Calculated properties

Within PBEsol, MgLaCu2 (Fm-3m) (+2.4% biaxial strain in the (111) plane) is found to have a lowest Γ-point phonon frequency excluding acoustic modes (imaginary reported as negative) of 51.91 cm-1.
PbSi3C3Sn (Pm, No. 6) was studied in PBEsol (remark: without LO-TO splitting), where its highest-frequency Γ mode without LO–TO splitting equals 840 cm-1.
Cd5HgSe4Te2 (P3m1) (+4.5% uniaxial strain along [11-20]) was studied in PBEsol, where its elastic strain energy equals 6.703 meV per atom and its uniaxial stress σ (positive in tension) equals 1.619 GPa.
AgIn2AsS2 (I-4m2) (at 1 GPa) was studied in r²SCAN, where its lowest Γ-point phonon frequency excluding acoustic modes (imaginary reported as negative) equals 34.89 cm-1.
magnesium nitride (P63/mmc, No. 194) (-2.25% biaxial strain parallel to (0001)) was studied in LDA, where its elastic strain energy equals 13.03 meV per atom and its mean in-plane stress σ∥ (positive = tensile) equals -7.707 GPa.
Within SOGGA11, Al6P5As (P-4m2, No. 115) is found to have an elastic stiffness coefficient c13 of 69.50 GPa, an elastic stiffness coefficient c33 of 120.3 GPa, an elastic stiffness coefficient c44 of 51.79 GPa, a Poisson's ratio νH in the Hill approximation of 0.303, a theoretical Vickers hardness (Hv, empirical model) of 5.951 GPa and a speed of sound (longitudinal, polycrystalline) of 7.303 km/s.
MgCd2Te3 (Cmc21) was studied in r²SCAN, where its theoretical band-gap energy equals 1.84 eV.
Within r2SCAN+rVV10, Nb6InSn (Pm-3, No. 200) (under uniaxial strain of +2% in the [001] direction, other dimensions fixed) is found to have a theoretical band-gap energy of 0.00 eV.
Within PBEsol, GaBAs2 (P3m1, No. 156) is found to have a lowest Γ-point phonon frequency excluding acoustic modes (imaginary reported as negative) of 71.64 cm-1, a directionally averaged lattice thermal conductivity κL at room temperature of 44.16 W/m·K, a κ_lat ⊥ c at room temperature of 48.32 W/m·K, a c-axis κ_lat at room temperature of 35.86 W/m·K and an average lattice thermal conductivity of the isotopically pure crystal at room temperature of 45.28 W/m·K.
Ba2Au4ZnGaIn2 (C222) was studied in r²SCAN (remark: doubtful: the k-mesh, or the interpolation on it, may be too coarse), where its unit cell dimension a equals 6.448 Å and its unit-cell edge length c equals 6.518 Å.
Within HSE06, Sc6NiRu2Ir3 (C2/m, No. 12) is found to have a ΔEf of -1.00 eV atom⁻¹.
Pd2Au3In3 (P-62m) was studied in HSE06, where its density of states within about 0.2 eV of the Fermi energy equals 0.173 states/eV per atom, its shear modulus (VRH average) equals 40.37 GPa, its VRH Young's modulus equals 108.6 GPa, its elastic stiffness coefficient c11 equals 184.1 GPa, its elastic stiffness coefficient c12 equals 103.9 GPa and its elastic stiffness coefficient c13 equals 93.04 GPa.
Within LDA, ordered MgBr0.5I1.5 (Pm, No. 6) is found to have a static dielectric constant κ of 7.3.
Within PBEsol+D3, BiSbSTe2 (Cm) (+2% uniaxial strain along [010], other dimensions held) is found to have a theoretical band-gap energy of 0.33 eV.
ordered InAs0.8Sb0.2 (I-4m2, No. 119) (under uniaxial strain of +2.4% in the [001] direction, other dimensions fixed) was studied in r²SCAN (remark: without LO-TO splitting), where its highest-frequency Γ mode without LO–TO splitting equals 217 cm-1.
Within r2SCAN+rVV10, Hf2PtSe4Te2 (P3m1, No. 156) is found to have a lowest Γ-point phonon frequency excluding acoustic modes (imaginary reported as negative) of 18.05 cm-1.
SnSi6C (Cm, No. 8) was studied in r²SCAN, where its average distance between each Si atom and its closest neighbour equals 2.146 Å.
Within Stillinger-Weber (force field), zinc-blende ZnSe (F-43m, No. 216) is found to have an atomic volume of 22.8 Å³ per atom. In the lab, it shows a volume of 22.55 Å³/atom (diffraction).
Sc2RhAu (P4/mmm, No. 123) was studied in PBEsol, where its bulk modulus B0 equals 133 GPa.
Sr2ZrFeO6 (Fm-3m) was studied in MS-B86bl, where its theoretical band-gap energy equals 0.00 eV.
Sr4SiGeO8 (F222) (+0.75% shear strain between [100] and [001]) was studied in r2SCAN+SOC, where its elastic strain energy equals 0.073 meV per atom and its shear stress τ equals 0.201 GPa.
RbMgH2Cl (P4/mmm) was studied in PBEsol, where its average high-frequency dielectric constant equals 3.489, its directionally averaged long-wavelength refractive index equals 1.868 and its ne − no equals -0.048.
MgZrN2 (R-3m, No. 166) was studied in PET-MAD-S 1.6 (machine-learned potential), where its atomic volume equals 11.5 Å³ per atom.
Within r2SCAN+rVV10, Ti3RePt2 (P4/mmm, No. 123) is found to have a density of states within about 0.2 eV of the Fermi energy of 0.854 states/eV per atom.